intermetallic CaLa2Cu (space group P4mm) was studied in r2SCAN, where its magnetization M equals 0.15 μB/atom.
the gallium chromium molybdenum oxide Ga2CrMoO6 (space group C2/c) was studied in r2SCAN+U, where its magnetization M equals 0.00 μB/atom.
Within r2SCAN+U+rVV10, the francium manganese chloride Fr3MnCl5 (space group I4/mcm) is found to have a magnetization M of 0.56 μB/atom.
the titanium iron germanide Ti3Fe4Ge4 (space group Immm) was studied in r2SCAN, where its magnetization M equals 0.00 μB/atom.
Within r2SCAN+U+rVV10, ferrous bromide (space group Ibam) is found to have a magnetization M of 0.00 μB/atom. In the lab, FeBr2 (P-3m1) shows a saturation moment per atom of 1.416 μB (in a saturating field, 4.2 K, magnetization above the metamagnetic transition at 3.15 T).
YI2 (space group R3m) was studied in r2SCAN+rVV10, where its magnetization M equals 0.00 μB/atom.
Within r2SCAN, intermetallic MgTa5Ru6 (space group Immm) is found to have a magnetization M of 0.07 μB/atom.
Within r2SCAN+U+rVV10, K2VBr4F2 (space group I4/mmm) is found to have a magnetization M of 0.00 μB/atom.
Within r2SCAN, intermetallic Ni6PdPt3 (space group P2_1/m) is found to have a magnetization M of 0.67 μB/atom.
Within r2SCAN, hcp scandium is found to have a magnetization M of 0.68 μB/atom.
the sodium thorium plutonium selenide Na2ThPuSe4 (space group P2/m) was studied in r2SCAN+rVV10, where its magnetization M equals 0.00 μB/atom.
Within r2SCAN+rVV10, the manganese chromium selenide MnCr3Se8 (space group R-3m) is found to have a magnetization M of 0.83 μB/atom.
Gd2CoSiI2 (space group P3m1) was studied in r2SCAN+rVV10, where its magnetization M equals 2.28 μB/atom.
Within r2SCAN+U+rVV10, Sr2FeO3I (space group P4/nmm) is found to have a magnetization M of 0.00 μB/atom.
Within r2SCAN+U, the scandium hafnium vanadium oxide ScHfV2O6 (space group P1) is found to have a magnetization M of 0.00 μB/atom.
intermetallic Ni9GaSn2 (space group P4/mmm) was studied in r2SCAN, where its magnetization M equals 0.00 μB/atom.